Simulation summary

PBEsol run on Ta2AsP [Imm2] finished: unit-cell edge length a = 3.353 Å, length of lattice vector b = 3.392 Å, lattice parameter c = 11.46 Å, volumetric mass density = 11.92 g/cm^3, avg. NN distance rNN = 2.538 Å, minimum interatomic distance = 2.510 Å
r2SCAN run on Cs3HF2 [#71] finished: enthalpy of formation = -2.00 eV per atom
SevenNet-0 (machine-learned potential) run on Ni4GeSi3 [#6] finished: Voigt–Reuss–Hill shear modulus = 35.43 GPa, E_VRH = 98.84 GPa, ω_max(Γ) of the simulation cell = 348.4 cm^-1
PBEsol run on Fe3Co3NiPd2 [#157] (remark: doubtful) finished: DOS within ~0.2 eV of EF = 1.217 states/eV per atom
PBE run on CsScCl3 [#221] finished: DOS within ~0.4 eV of EF = 0.569 states/eV per atom, Voigt–Reuss–Hill shear modulus = 19.52 GPa, E_VRH = 49.14 GPa, C11 = 67.67 GPa, C12 = 17.05 GPa, C44 = 16.40 GPa
HSE06@PBE run on alpha-trisilicon tetranitride [#159] finished: theoretical largest spacing between adjacent energy levels near the Fermi level = 6.095 eV, theoretical energy gap between occupied and unoccupied states = 6.095 eV; vs lab value: optical gap 5.6 eV (powder, diffuse reflectance edge)
r²SCAN+rVV10 run on Hf2ZrSnO8 [#47] finished: me* = 0.44 mₑ
PBEsol run on molybdenum(IV) telluride, two-dimensional structure finished: CBM depth below vacuum = 3.74 eV
revPBE run on CoCu2 [#139], (110) surface, 5.2 Å thin film finished: E_vac − EF = 4.29 eV
PET-OMAD-S+D3(BJ) (machine-learned potential) run on Al2CS [R3m], (11-20) surface, 6.9 Å film finished: surface energy = 1.58 J/m^2
r2SCAN run on In3Ga3As5Sb [#156], neutral Ga vacancy (site 2 of 3), supercell of 36 atoms finished: average outward displacement of the defect's nearest neighbors = -0.511 Å, largest displacement magnitude among host-lattice atoms = 2.163 Å
PBEsol run on pyrite iridium dioxide, (110) surface, 5.2 Å thin film (remark: doubtful: the cells may differ in a second way, such as a distortion that only some of them made, so their differences needn't come from the stated change) finished: E_vac − EF = 5.51 eV
PBE+D3(BJ) run on Li3GaIn2O6 [C2/m] finished: atomic volume = 10.3 Å³ per atom
r²SCAN+D3(BJ) run on HfSTe [#156] finished: DOS within ~0.4 eV of EF = 0.114 states/eV per atom
PBEsol run on PdSn4, (110)-cut slab, thickness of about 8 Å, with substitution of the outermost Sn by Pb finished: avg. NN distance rNN = 2.702 Å, vertical distance between the top and bottom atoms = 7.551 Å, dNN between a substituted site and the rest of the film = 2.851 Å
PBEsol run on FeB-type YNi [Pnma], (001) surface, 10.8 Å film finished: surface energy = 1.45 J/m^2
PBEsol run on HfZr3C2N2 [#8], N-site S (next to 1 Hf and 5 Zr), 25% S doping finished: DOS within ~0.4 eV of EF = 0.302 states/eV per atom
r2SCAN run on CsCl-type IrAl, Al-site Zn, 1 out of 16 finished: DOS within ~0.4 eV of EF = 0.163 states/eV per atom
LDA run on Cd2STe [R3m] finished: atomic volume = 28.8 Å³ per atom
PBEsol run on copper finished: atomic volume = 11.3 Å³ per atom; vs lab value: volume 11.81 Å³/atom (diffraction)
PW91 run on HfSeS [#8], two-dimensional structure, 2 layers thick (remark: doubtful) finished: CBM depth below vacuum = 5.12 eV
MS2 run on normal spinel magnesium orthostannate, neutral H interstitial defect, pure-element reservoirs, 28-atom supercell (remark: doubtful: it includes the strain energy of another functional's geometry) finished: E_f = 1.55 eV
PBEsol run on MgCdZn2Te4 [#8], (010) surface, 4.4 Å thin film finished: CBM depth below vacuum = 3.13 eV
PBEsol run on CsK3Ag2Bi2 [#6] finished: enthalpy of formation = -0.34 eV per atom